First-principles data

Compound, Space group, Functional, Mean atomic volume [Å³ per atom], measured
NaSrNiH6, F-43m, r2SCAN, 10.5, -
Y₂SbO₂, I4/mmm, r2SCAN, 19.6, -
CrVW2O8, Cmmm, r²SCAN+U, 10.8, -
NaScZrO₄, Pmc2₁, r2SCAN, 12.2, -
Pb₂GeTeSe₂, P3m1, r²SCAN+rVV10, 28.5, -
HfNbO₄, I4₁md, r2SCAN, 12.3, -
La₂TcN₃, Immm, r2SCAN, 15.6, -
cementite-type Pd₃Si, -, r2SCAN, 14.5, -
Sr₄CaCl₁₀, Immm, r2SCAN, 27.8, -
Li₂RhGa, Fm-3m, r2SCAN, 12.5, Li2RhGa (F-43m): volume 13.72 Å³/atom (diffraction)
alacranite (As8S9), P2/c, r²SCAN+rVV10, 25.2, volume 25.21 Å³/atom (diffraction)
cadmium polonide, F-43m, r²SCAN+rVV10, 37.7, volume 37.01 Å³/atom (diffraction)
BiInTe, P3m1, r²SCAN+rVV10, 36.2, -
NiSnSb, Pmn2₁, r2SCAN, 20.8, -
Ge₃Se₄, I-42m, r²SCAN+rVV10, 21.8, -
AlB2-type manganese diboride, -, r2SCAN, 7.9, volume 7.93 Å³/atom (diffraction)
wurtzite cadmium selenide, -, HSE06+D3, 27.7, volume 28.05 Å³/atom (diffraction)
ScAlTe₃, Cmc2₁, r²SCAN+rVV10, 31.4, -
Rb2MnO4, Pnma, r²SCAN+U, 18.4, -
Pb₂WO₅, C2/m, r²SCAN+U, 17.6, -
CaLaO₂(O₂), Cm, r²SCAN+rVV10, 15.1, -
dhcp iron monohydride, -, r2SCAN, 6.8, -
Ba₄Ti₁₁O₂₆, P1, r²SCAN+U, 13.1, -
PtGeSe, Pca2₁, HSEsol, 17.9, volume 18.24 Å³/atom (diffraction)